NaMgSb (P4/nmm): calculated and measured properties

### Lattice constant a
| source | value | notes |
|---|---|---|
| PBEsol | 4.61 Å | calculated |
| PBE | 4.657 Å | calculated |
| r2SCAN | 4.641 Å | calculated |
| measured | 4.653 Å | diffraction |

### Volume
| source | value | notes |
|---|---|---|
| PBEsol | 27.03 Å³/atom | calculated |
| HSEsol | 26.92 Å³/atom | calculated |
| PET-OMAD-S+D3(BJ) (machine-learned potential) | 25.24 Å³/atom | calculated |
| LDA | 25.83 Å³/atom | calculated |
| revTPSS | 27.43 Å³/atom | calculated |
| PBEsol+D3(BJ)-ATM | 25.55 Å³/atom | calculated |
| rev-vdW-DF2 | 27.31 Å³/atom | calculated |
| r2SCAN | 27.4 Å³/atom | calculated |
| HSE06 | 27.31 Å³/atom | calculated |
| r2SCAN+D4 | 27 Å³/atom | calculated |
| PBE | 27.88 Å³/atom | calculated |
| r2SCAN+rVV10 | 27.05 Å³/atom | calculated |
| PET-OMat-S+D3(BJ) (machine-learned potential) | 26.21 Å³/atom | calculated |
| AM05 | 27.39 Å³/atom | calculated |
| measured | 27.57 Å³/atom | diffraction |

### Lattice constant c
| source | value | notes |
|---|---|---|
| PBEsol | 7.623 Å | calculated |
| PBE | 7.703 Å | calculated |
| r2SCAN | 7.635 Å | calculated |
| measured | 7.64 Å | diffraction |